LDA run on 2H-tin(IV) sulfide, biaxially strained by +1.6% in the (10-10) plane finished: atomic volume = 22.3 Å³ per atom
SOGGA run on InSn (I41/amd) finished: atomic volume = 25.5 Å³ per atom
r2SCAN run on half-Heusler NaMgP finished: atomic volume = 21.0 Å³ per atom
PET-OMAD-S (machine-learned potential) run on SrCaSn2N4 (P4mm, No. 99) finished: atomic volume = 16.0 Å³ per atom
EAM (force field) run on fcc palladium, biaxially strained by +1.6% in the (110) plane finished: atomic volume = 14.9 Å³ per atom [experiment: unstrained Pd (Fm-3m): volume 14.75 Å³/atom (diffraction)]
PET-OMat-S (machine-learned potential) run on Sr2CaO3 (P-3m1, No. 164), biaxially strained by +1% in the (0001) plane finished: atomic volume = 16.7 Å³ per atom
MACE-MPA-0 (machine-learned potential) run on MgHgO2 (R-3m, No. 166), under an applied pressure of 12 GPa finished: atomic volume = 12.5 Å³ per atom
r2SCAN run on Ca3NP (P63/mmc, No. 194) finished: atomic volume = 21.2 Å³ per atom [experiment: Ca3NP (Pm-3m): volume 21.16 Å³/atom (diffraction)]
PET-OMAD-S (machine-learned potential) run on Cd3Se2Te (P3m1) finished: atomic volume = 30.1 Å³ per atom
SevenNet-0 (machine-learned potential) run on NbPdSi (P63/mmc, No. 194) finished: atomic volume = 15.3 Å³ per atom
r2SCAN run on Eu2Mg4AgAu (Amm2, No. 38) finished: atomic volume = 25.1 Å³ per atom
r2SCAN+D3(BJ) run on Ga3Al2N4P (R3m, No. 160), biaxially strained by -0.5% in the (10-10) plane finished: atomic volume = 12.3 Å³ per atom
PBEsol+U run on Zn6HfO8 (Fm-3m, No. 225) finished: atomic volume = 10.7 Å³ per atom
r2SCAN run on IrRu3 (P63/mmc) finished: atomic volume = 13.7 Å³ per atom
r2SCAN+D4+SOC run on Ag5Cu (Pmmm, No. 47) finished: atomic volume = 16.1 Å³ per atom
PET-OMat-S (machine-learned potential) run on RuZn2Ga (P63/mmc) finished: atomic volume = 15.7 Å³ per atom
r2SCAN+SOC run on ReRh2 (Cmcm), at 7.5 GPa finished: atomic volume = 13.6 Å³ per atom
PBEsol run on In3Ge2Bi2 (C2/m, No. 12) finished: atomic volume = 27.0 Å³ per atom
BEEF-vdW run on InZnAs2 (P2/m) finished: atomic volume = 23.5 Å³ per atom
r2SCAN+SOC run on SiC2P4 (Pn-3m, No. 224) finished: atomic volume = 49.7 Å³ per atom
r2SCAN-L run on GaIn3PAs3 (Pmm2, No. 25) finished: atomic volume = 26.4 Å³ per atom
vdW-DF2 run on BaMgGa3 (I-4m2, No. 119) finished: atomic volume = 27.3 Å³ per atom
PBEsol run on YInGaAlN4 (Pm) finished: atomic volume = 13.4 Å³ per atom
PBEsol+U run on Cs2VMnF6 (Fm-3m, No. 225) finished: atomic volume = 15.8 Å³ per atom